crystal & symmetry & case & functional & remark & computed band gap [eV] & measured \\
\hline
Rh$_4$CoAl$_5$(101) surface & P4/mmm, No. 123 & t$_{film}$ = 11.6 Å & HISS & - & 0.00 & - \\
NbMo$_2$(001) surface & I4/mmm, No. 139 & t$_{film}$ = 9.5 Å & DFT-r2SCAN & - & 0.00 & - \\
HfSn$_2$Se$_6$ & R$\bar{3}$, No. 148 & - & HSE06+D3 & - & 1.03 & - \\
BaMgY$_2$O$_5$(100) surface & Immm, No. 71 & t$_{film}$ = 7.5 Å & DFT-HSE06 & - & 3.64 & - \\
Ca4Co4SiGeN2 & C2/m & - & PBEsol+DMFT & - & 0.00 & - \\
YAuAgIn(110) surface & F$\bar{4}$3m, No. 216 & t$_{film}$ = 9.7 Å & DFT-r2SCAN & - & 0.00 & - \\
SrCrO$_4$ (strontium chromate) & I4$_1$/a, No. 88 & (001) slab, t$_{film}$ = 6.1 Å & DFT-HSE06 & - & 4.25 & bulk SrCrO4 (P21/c): band gap = 2.44 eV (powder, UV-visible diffuse reflectance) \\
Y$_2$CF$_2$(11$\bar{2}$0) surface & P$\bar{3}$m1, No. 164 & t$_{film}$ = 9.1 Å & HSE03+SOC & - & 1.40 & - \\
AgHg$_2$AlS$_4$(100) surface & I$\bar{4}$2m, No. 121 & t$_{film}$ = 11.5 Å & HISS & - & 2.71 & - \\
Al$_2$Si$_2$O$_7$ & - & (010) thin film, thickness t ≈ 12 Å (ordered-cell indices) & HSEsol & - & 6.38 & - \\
MoVSe$_2$Te$_2$ & Pm, No. 6 & - & DFT-HSE06 & - & 0.00 & - \\
Au$_2$ZnSiSe$_4$ & Pmn2$_1$, No. 31 & - & DFT-HSE06 & - & 1.82 & - \\
MgSnFeF$_6$(100) surface & C2, No. 5 & t$_{film}$ = 5.3 Å & PBEsol+DMFT & - & 4.58 & - \\
SrCaCu2As2 & P-3m1 & - & DFT-r2SCAN & doubtful: the gap is so narrow that the bands may be crossed or inverted & 0.12 & - \\
NbWMoSe$_6$ & Cm, No. 8 & - & PBEsol+DMFT & - & 0.00 & - \\
In$_3$AlGaP$_2$As$_3$ & Pm, No. 6 & - & PBE0 & - & 1.65 & - \\